crystal  space group  case  theory  remark  result  lab value
CaTe  #194  under 1.5 GPa pressure  MGGAC  -  calculated lowest direct bandgap 2.796 eV  -
hcp Ar  P63/mmc  -  evGW0@r2SCAN  -  calculated lowest direct bandgap 14.05 eV  Ar (fcc, Fm-3m): band gap = 14.2 eV
ScKS2  R-3m  -  LDA  -  calculated lowest direct bandgap 2.334 eV  -
CaC4Se4  #141  -  AM05  -  calculated lowest direct bandgap 1.046 eV  -
CaS  #194  -0.5% strain applied along the [11-20] axis  PBEsol  -  calculated lowest direct bandgap 2.594 eV  unstrained CaS (Fm-3m): smallest direct gap = 5.3 eV
InAl4BiSb4  Cm  -  TPSSh  -  calculated lowest direct bandgap 1.415 eV  -
TiGeO4  #14  -  LDA  -  calculated lowest direct bandgap 1.376 eV  -
SnSi3  Cmcm  -  r2SCAN0  -  calculated lowest direct bandgap 1.758 eV  -
Al2AsSb  #122  -  r2SCAN  -  calculated lowest direct bandgap 1.562 eV  -
SrBi2S6  P-31m  +2% uniaxial strain along [1-100], other dimensions held  HSE06  -  calculated lowest direct bandgap 0.760 eV; E_strain 2.433 meV per atom; uniaxial normal stress (compression negative) 1.410 GPa  -
Hf2SnS2Se4  P3m1  -  HISS  -  calculated lowest direct bandgap 2.369 eV  -
PbCd3Se3Te  #25  -  r2SCAN  -  calculated lowest direct bandgap 1.969 eV  -
BaSnN2  P4/nmm  -  r2SCANh  -  calculated lowest direct bandgap 1.054 eV  -
Rb2ZrCl6  R-3  -  LDA  -  calculated lowest direct bandgap 3.339 eV  -
Pb7S5SeTe  #160  -  PBE0  -  calculated lowest direct bandgap 1.400 eV  -
Mg2Be3STe4  #160  -  HSE06  -  calculated lowest direct bandgap 2.119 eV  -
PbHfO3  #160  under 15 GPa pressure  HSE06  -  calculated lowest direct bandgap 3.951 eV  PbHfO3 (perovskite, Pbam) at ambient pressure: band gap = 3.4 eV (optical measurement)
GaAl3As3Sb  #25  -  M11  -  calculated lowest direct bandgap 5.754 eV  -
galena (PbS)  Fm-3m  -  PBEsol  doubtful: the gap is so narrow that the bands may be crossed or inverted  calculated lowest direct bandgap 0.127 eV  smallest direct gap = 0.41 eV (rocksalt, 300 K)
TiPt2S3Se3  #156  (0001) biaxial strain, ε = -4.5%  HSE06+D3(BJ)  doubtful  calculated lowest direct bandgap 0.771 eV  -
RbK2LaBr6  #146  same cell size and shape as RbK2LaI6  M05  -  calculated lowest direct bandgap 5.942 eV  -
Al4PAs3  P-4m2  +3% biaxial strain in the (001) plane, other dimensions held  HSE06  -  calculated lowest direct bandgap 2.052 eV  -
Rb2CaMgF6  #225  -  HSE06  -  calculated lowest direct bandgap 9.224 eV  -
FrGaO2  I-42d  on the lattice of FrInO2  HSE06  doubtful  calculated lowest direct bandgap 3.159 eV  -